Calculated properties

MgCdSeS (P3m1) was studied in r2SCAN+rVV10, where its spontaneous polarization equals 52.5 μC/cm2, its upper limit of the energy barrier to polarisation reversal equals 75.2 meV/atom, its upper bound to the double-well depth of the polar distortion equals 75.2 meV/atom, its upper bound on the ideal switching field equals 23.9 MV/cm and its E_nonpolar − E_polar equals 75.2 meV/atom.

Within DFT-r2SCAN, BaBOF3 (P21/c) is found to have a volume of 13.0 Å^3/atom. Experimentally, it has a volume of 12.93 Å³/atom (296 K, diffraction).

Ge2N3Na (Cmc21) was studied in DFT-r2SCAN, where its single-axis rms displacement u_rms (Na, 0 K) equals 0.061 angstrom, its single-axis rms displacement u_rms (Ge, 0 K) equals 0.033 angstrom and its single-axis rms displacement u_rms (N, 0 K) equals 0.053 angstrom.

Free carriers (electrons) in FO4PZr (C2/c) was studied in r2SCAN + SOC, where its peak relaxation-time-normalized power factor at 300 K equals 13 ×10¹⁰ W/(m K² s), its peak relaxation-time-normalized power factor at 600 K equals 22 ×10¹⁰ W/(m K² s) and its peak relaxation-time-normalized power factor at 900 K equals 25 ×10¹⁰ W/(m K² s).

Mobile holes (h⁺) in AlS3Y (Pnma) was studied in HSE06 + SOC, where its peak relaxation-time-normalized power factor at 300 K equals 6.2 ×10¹⁰ W/(m K² s), its peak relaxation-time-normalized power factor at 600 K equals 19 ×10¹⁰ W/(m K² s) and its peak relaxation-time-normalized power factor at 900 K equals 32 ×10¹⁰ W/(m K² s).

pentaniobium trisilicide (Nb5Si3) (I4/mcm) was studied in DFT-r2SCAN, where its maximum phonon energy equals 59 meV.

Within r2SCAN + SOC, free carriers (electrons) in B5Be6CsNa2O15 (C2) is found to have a thermopower S with 1e+18 carriers/cm³ at 900 K of -563 μV K⁻¹, a thermopower S with 1e+19 carriers/cm³ at 900 K of -366 μV K⁻¹ and a thermopower S with 1e+20 carriers/cm³ at 900 K of -178 μV K⁻¹.

Within r2SCAN+rVV10, Cs4Pa3S12U (Im-3m) (600 K) is found to have a phonon frequency at 50% of cumulative κ_lat (grain size 100 nm) of 68 cm-1 and a phonon frequency at 90% of cumulative κ_lat (grain size 100 nm) of 129 cm-1.